DFT results

At the r²SCAN level, Ca₆TaSO₇ (F4̄3m) shows a density of 4.006 g/cm³, a mean distance to the nearest neighbour of 2.218 Å, a lattice constant a of 9.787 Å and a mean distance from the Ta site to its 6 nearest neighbours of 2.053 Å. At the r²SCAN level, Au2SnSb (Fd-3m) shows a density of 11.40 g/cm³, a mean distance to the nearest neighbour of 2.845 Å and a lattice constant a of 11.39 Å. At the r²SCAN level, Mo₃Cd (Pm3̄n) shows a density of 10.22 g/cm³, a mean distance to the nearest neighbour of 2.608 Å, a lattice constant a of 5.066 Å and a mean distance from the Cd site to its 12 nearest neighbours of 2.832 Å. At the r²SCAN level, HfTi₃S₈ (C2/m) shows a density of 4.040 g/cm³, a mean distance to the nearest neighbour of 2.396 Å, a lattice constant a of 11.11 Å, a lattice constant b of 6.988 Å, a lattice constant c of 6.124 Å and a β of the conventional cell of 90.06 °. According to r²SCAN, IrN (F4̄3m) has a density of 13.84 g/cm³, a mean distance to the nearest neighbour of 2.003 Å, a lattice constant a of 4.626 Å and a mean distance from the Ir site to its 4 nearest neighbours of 2.003 Å. At the r²SCAN level, La₃Cu₃Bi₄ (I4̄3d) (-1% strain applied along the [110] axis) shows a density of 9.407 g/cm³, a mean distance to the nearest neighbour of 2.870 Å, a shortest distance from La to its first shell of neighbours of 3.067 Å, a longest distance from La to its first shell of neighbours of 3.540 Å and a mean transverse strain of 0.235 %. At the r²SCAN level, VRuCoCd (P4mm) shows a density of 9.596 g/cm³, a mean distance to the nearest neighbour of 2.536 Å, a lattice constant a of 2.954 Å, a lattice constant c of 6.412 Å and a mean distance from the Cd site to its 14 nearest neighbours of 2.907 Å. At the r²SCAN level, ZrSi4C5 (R3m) shows a density of 3.813 g/cm³, a mean distance to the nearest neighbour of 1.915 Å, a lattice constant a of 3.170 Å, a lattice constant c of 39.59 Å and a mean distance from the Zr site to its 4 nearest neighbours of 2.122 Å. At the r²SCAN level, Ga₂B₄AsSb₅ (Pmm2) shows a density of 5.837 g/cm³, a mean distance to the nearest neighbour of 2.307 Å, a lattice constant a of 3.840 Å, a lattice constant b of 11.62 Å, a lattice constant c of 5.525 Å and a mean distance from the B site to its 4 nearest neighbours of 2.306 Å. Experimentally, Fe3Pt (Pm-3m) has a = 3.727 Å. According to GGA-PBEsol, L12 Fe3Pt (Pm-3m) has a density of 12.15 g/cm³, a mean distance to the nearest neighbour of 2.597 Å, a lattice constant a of 3.673 Å and a mean distance from the Pt site to its 8 nearest neighbours of 2.597 Å. According to r²SCAN, Ti₃Co₄Pt (R3̄m) has a density of 9.462 g/cm³, a mean distance to the nearest neighbour of 2.407 Å, a lattice constant a of 4.130 Å, a lattice constant c of 20.47 Å and a mean distance from the Pt site to its 14 nearest neighbours of 2.712 Å. At the HSE level, LiNbN₂ (R3̄m) shows a density of 4.320 g/cm³, a mean distance to the nearest neighbour of 1.913 Å, a lattice constant a of 3.125 Å, a lattice constant c of 17.44 Å and a mean distance from the Li site to its 2 nearest neighbours of 1.855 Å. At the r²SCAN level, BaAgNiAl5 (C2/m) shows a density of 4.684 g/cm³, a mean distance to the nearest neighbour of 2.562 Å, a lattice constant a of 8.365 Å, a lattice constant b of 10.21 Å, a lattice constant c of 8.350 Å and a β of the conventional cell of 119.3 °. According to GGA-PBEsol, LiTaOsSn (F4̄3m) has a density of 13.25 g/cm³, a mean distance to the nearest neighbour of 2.724 Å, a lattice constant a of 6.292 Å and a mean distance from the Ta site to its 8 nearest neighbours of 2.724 Å. According to HSE, LiCo₂IO₆ (R3) has a density of 5.926 g/cm³, a mean distance to the nearest neighbour of 1.935 Å, a lattice constant a of 5.128 Å, a lattice constant c of 12.84 Å and a mean distance from the Co site to its 6 nearest neighbours of 1.913 Å. At the HSE06+D3 level, C₂₄H₁₅F₆O₈BiS₈ (P1̄) shows a density of 2.339 g/cm³, a mean distance to the nearest neighbour of 1.354 Å, a lattice constant a of 7.435 Å, a lattice constant b of 10.40 Å, a lattice constant c of 10.46 Å and a mean distance from the Bi site to its 6 nearest neighbours of 2.269 Å.